actinium tin oxide (Ac5Sn3O) [P63/mcm, #193]
functional: r²SCAN+rVV10
shear modulus μ: 32 GPa
E-modulus: 81 GPa

gallium rhodium oxide (GaRh3O6) [R-3, #148]
functional: r²SCAN
shear modulus μ: 102 GPa
E-modulus: 268 GPa

In2CsSbAs [Pnma, #62]
functional: r²SCAN+rVV10
formation energy per atom: -0.41 eV per atom

dysprosium nickel copper silicide (DyNiCuSi2) [I-4m2, #119]
functional: r²SCAN
shear modulus μ: 78 GPa
E-modulus: 196 GPa

zinc diselenite (ZnSe2O5) [C2/c, #15]
functional: r²SCAN+D4
formation energy per atom: -1.05 eV per atom
experimental value: ZnSe2O5 (Pbcn): formation enthalpy = -888.3 kJ/mol (298 K, approximate, derived from dissolution enthalpy, acid solution calorimetry)

MoTi2Si2N6 [P63/mmc, #194]
functional: r²SCAN
bandwidth of hyperbolic dispersion: 0.11 eV
metric chroma (C*): 19
lightness in CIE L*a*b* colour space: 51
red–green coordinate a*: 12
b*: -15
smallest principal plasma frequency ħω_p: 0.15 eV

bismuth molybdenum telluride (Bi2Mo3Te3) [P21/m, #11], (101) facet
functional: r²SCAN+rVV10
surface energy σ: 0.28 J/m2

HfTiS6 [P-1], carriers: electrons
functional: HSE06 with spin-orbit coupling where it matters, over all directions
average electron effective mass: 0.78 m0

Sn4Rb2TeBr8 [I4/m, #87]
functional: HSEsol
optical dielectric constant: 4.49
frequency of the lowest-lying optic mode at the zone centre: 16 cm-1
maximum zone-center phonon frequency with LO-TO splitting: 185 cm-1

sodium niobate (NaNbO3) [R-3, #148]
functional: r²SCANh
calculated smallest valence-to-conduction band separation at the same k-point: 5.43 eV
calculated band gap with SOC: 5.40 eV
mass density: 4.20 g/cc
energy relative to competing phases: 28 meV/atom
experimental value: NaNbO3 (Pbcm): smallest direct gap = 4.45 eV (295 K, spectroscopic ellipsometry), band gap = 3.4 eV (photoconductivity); NaNbO3 (orthorhombic, Pbcm): density = 4.55 g/cm³

Fe-Ni-Zn compound FeNi6Zn [Fm-3m, #225]
functional: r²SCAN
highest magnetic moment on any atom: 3.16 Bohr magnetons
saturation magnetization: 0.89 T
magnitude of the spin polarization at the Fermi level: 35 %
E(lowest non-FM order) − E(FM): 69 meV per magnetic atom

orthorhombic barium orthosilicate
functional: r²SCAN
remark: without LO-TO splitting
highest phonon wavenumber at q = 0 (without LO–TO splitting): 933 cm-1
experimental value: highest zone-centre phonon = 910 cm⁻¹ (powder, Raman)

HoBO3 [R-3c]
functional: r²SCAN, Reuss's bound at 300 K
bulk modulus (Reuss bound) at 300 K calculated with r²SCAN: 147.5 GPa

magnesium aluminum silicide (MgAl2Si2) [P-3m1, #164]
functional: r²SCAN+rVV10
atomic volume: 19.0 Å³ per atom

Cd2Te3O8 [P1]
functional: r²SCAN
net spin moment: 0.00 μB/atom

barium gold phosphide (Ba2AuP) [Fm-3m, #225]
functional: r²SCAN
mass density: 6.82 g/cc
energy relative to competing phases: 41 meV/atom
atomization energy per atom: 3.78 eV per atom